First-principles data

DFT (LDA) predicts that ZrN in #216 has a cell volume per atom of 14.7 Å³/atom. When ZrN (Fm-3m) is measured, the volume is 11.99 Å³/atom (diffraction).